Computed values

Q: What does PBE+D3 give for tetragonal In2GaAs3 (I-4m2)?
A: The E_f is -0.3 eV atom⁻¹.

Q: What does DFT (PBEsol) give for a sheet of InGaSe3 (-1% uniaxial strain in its plane, at right angles to a shortest lattice vector) (remark: doubtful)?
A: The conduction band minimum below the vacuum level is 5.7 eV.

Task: estimate the PBE+D3(BJ) result for hexagonal AlBNSb (P-6m2) (remark: doubtful).
Answer: density of electronic states g(E) within roughly 0.2 eV on either side of the Fermi level 0.071 states/eV per atom

Q: What does PET-OMat-S (machine-learned potential) give for trigonal HgZnSe2 (P3m1)?
A: The volume is 27 A^3/atom.

Task: estimate the PET-OMat-S (machine-learned potential) result for NaCl-type lithium bromide (+1.8% shear strain between [001] and [110]).
Answer: strain energy 0.419 meV/atom and τ 0.360 GPa

Q: What does PET-OMAD-S (machine-learned potential) give for tetragonal Ba3La2S6 (I4/mmm)?
A: The volume is 32 A^3/atom.

Task: estimate the DFT (PBEsol) result for cubic MgZnAl4O8 (F-43m).
Answer: calculated smallest direct gap 4.213 eV

Q: What does revPBE give for monoclinic TiV3O8 (P2/m) (-0.75% biaxial strain in the (001) plane)?
A: The density of electronic states g(E) within roughly 0.4 eV on either side of the Fermi level is 0.418 states/eV per atom, the spin polarisation of the electronic states near the Fermi level is 91.61 % and the highest spin magnetic moment among all atomic sites is 1.140 Bohr magnetons.

Q: What does DFT-LDA give for a two-dimensional (2D) nanosheet of ZrSnP2Cl2 (on the lattice of ZrTiP2Cl2)?
A: The density of electronic states g(E) within roughly 0.2 eV on either side of the Fermi level is 0.349 states/eV per atom.

Task: estimate the non-SCC DFTB+LJ (tight binding) result for BN (F-43m).
Answer: calculated smallest direct gap 9.562 eV
In the lab, BN (hexagonal (layered), P63/mmc) shows a smallest direct gap of 6.42 eV (film, 300 K, photocurrent excitation spectroscopy).

Task: estimate the PET-OMAD-S (machine-learned potential) result for rhombohedral PtAgRu3 (R3m).
Answer: C44 77.66 GPa, Hill-averaged Poisson ratio 0.310, longitudinal sound velocity vl (polycrystalline) 5.189 km s⁻¹, polycrystalline shear wave velocity 2.721 km s⁻¹ and Debye temperature from elastic constants 373.2 K

Task: estimate the PBEsol+D3(BJ) result for trigonal Te (P3121) (-1% biaxial strain in the (0001) plane).
Answer: strain energy 0.983 meV/atom and direction-averaged in-plane stress σip (positive for tension) -0.508 GPa

Q: What does DFT (PBEsol) give for monoclinic HfMo2Cr (P2/m)?
A: The min. optical phonon freq. at Γ (imag. as negative) is 144.9 cm⁻¹.

Task: estimate the r²SCAN+D3(BJ) result for orthorhombic Li2HOCl (Pnma) (+2.4% biaxial strain in the (001) plane).
Answer: calculated E_gap 5.8 eV

Q: What does DFT (PBEsol) give for tetragonal Pt2Si (diplatinum silicide) (I4/mmm) (+1% biaxial strain in the (001) plane)?
A: The density of electronic states g(E) within roughly 0.2 eV on either side of the Fermi level is 0.291 states/eV per atom, the avg. Fermi velocity vF is 9.003 10⁵ m/s, the strain energy is 2.771 meV/atom and the direction-averaged in-plane stress σip (positive for tension) is 2.776 GPa.

Q: What does DFT (PBEsol) give for a sheet of Sn4S3Se (+1.5% biaxial strain in its plane) (remark: doubtful)?
A: The conduction band minimum below the vacuum level is 3.4 eV.

Task: estimate the DFT (PBEsol) result for rhombohedral Cs2TeCl3I3 (R3m).
Answer: E_f -1.2 eV atom⁻¹

Task: estimate the DFT (PBE) result for a two-dimensional (2D) nanosheet of WSeTe (remark: without LO-TO splitting).
Answer: highest Γ-point phonon frequency 273 cm⁻¹

Task: estimate the DFT (PBEsol) result for orthorhombic Ag5CuSn2 (Pmm2) (+1.5% biaxial strain in the (001) plane).
Answer: lattice parameter a 4.782 Å, length of lattice vector b 5.910 Å, c-axis length 5.018 Å, volumetric mass density 9.839 g/cm3, ⟨dNN⟩ 2.862 Å and shortest Ag–X distance (X in the first shell) 2.852 Å

Task: estimate the rev-vdW-DF2 result for zinc-blende ZnS (F-43m).
Answer: calculated smallest direct gap 2.048 eV
Experiment gives it a band gap of 3.84 eV (β, zincblende).

Task: estimate the DFT (PBE) result for orthorhombic Ca2In2O5 (Ima2) (+1% biaxial strain in the (001) plane).
Answer: volume 15 A^3/atom

Task: estimate the SevenNet-l3i5 (machine-learned potential) result for trigonal CoPt2Si6 (P-3m1).
Answer: C44 14.39 GPa, Hill-averaged Poisson ratio 0.434, longitudinal sound velocity vl (polycrystalline) 4.739 km s⁻¹, polycrystalline shear wave velocity 1.619 km s⁻¹ and Debye temperature from elastic constants 223.1 K

Task: estimate the PBE+D3(BJ) result for trigonal HfTe2 (hafnium(IV) telluride) (P-3m1).
Answer: volumetric mass density 8.404 g/cm3, ⟨dNN⟩ 2.870 Å, lattice parameter a 3.884 Å, c-axis length 6.560 Å and ⟨d⟩ from the Te site to its 3 NNs 2.870 Å
Experimentally, it has a = 3.949, c = 6.651 Å (octahedral coordination).

Task: estimate the DFT (PBE) result for omega-Ta (P6/mmm).
Answer: volume 19 A^3/atom
Experiment gives Ta (P-421m) a volume of 18.44 Å³/atom (295 K, diffraction).